DFT results

Sr2RuSnO6 (space group C2/m) | MACE-MPA-0 (machine-learned potential) | bulk modulus 141 GPa
cubic germanium(II) telluride (space group Fm-3m, cubic) | r2SCAN meta-GGA | bulk modulus 53 GPa; vs experiment: GeTe (R3m): bulk modulus = 49.9 GPa
cinnabar-type mercury(II) selenide (space group P3221, trigonal) | PBE+D3(BJ) | bulk modulus 29 GPa; vs experiment: HgSe (zinc blende, F-43m): bulk modulus = 51.6 GPa (high-pressure elastic constant measurement)
Hg5 S3 Se2 (space group R3m, rhombohedral) | MACE-MPA-0 (machine-learned potential) | bulk modulus 44 GPa
Ca4SnBi (space group P4mm) | PET-MAD-S 1.6 (machine-learned potential) | bulk modulus 30 GPa
Al4 As2 P1 Sb1 (space group Pm, monoclinic) | PET-OMat-S (machine-learned potential) | bulk modulus 64 GPa
InAs (indium monoarsenide) (space group P63/mmc, hexagonal) | PET-MAD-S 1.6 (machine-learned potential) | bulk modulus 67 GPa; vs experiment: InAs (zincblende, F-43m): bulk modulus = 60 GPa
Ge1 Hf1 O4 (space group Cmmm, orthorhombic) | DFT (PBEsol) | bulk modulus 228 GPa; vs experiment: Ge1 Hf1 O4 (I41/a): bulk modulus = 242 GPa (high-pressure angle-dispersive powder X-ray diffraction)
Al2 Se1 Te1 (space group R3m, rhombohedral) | PBE+D3(BJ) | bulk modulus 28 GPa
Pd4GeSi3 (space group Pm) | SevenNet-0 (machine-learned potential) (remark: doubtful: it relaxed to a cell whose proportions differ from the given one's by over 8%) | bulk modulus 131 GPa
AgGaS2 (space group I-42d), on the lattice of AgGaSe2 | MACE-MPA-0 (machine-learned potential) | bulk modulus 27 GPa; vs experiment: unstrained AgGaS2 (chalcopyrite, I-42d): bulk modulus = 60 GPa
ZnGeN2 (zinc germanium dinitride) (space group R3m, rhombohedral) | RPBE | bulk modulus 127 GPa
theta-Ga2Cu (space group P4/mmm) | PET-OMat-S (machine-learned potential) | bulk modulus 72 GPa
TiTa2MoCo8 (space group P3m1) | MACE-MPA-0 (machine-learned potential) | bulk modulus 200 GPa
Al2 C3 Zr5 (space group R-3m, rhombohedral) | DFT (PBEsol) | bulk modulus 143 GPa
SnSe (tin(II) selenide) (space group Fm-3m, cubic), on the lattice of CdSe | r2SCAN meta-GGA | bulk modulus 101 GPa; vs experiment: unstrained SnSe (alpha-SnSe, GeS type, orthorhombic Pnma): bulk modulus = 31.1 GPa (synchrotron powder XRD in DAC)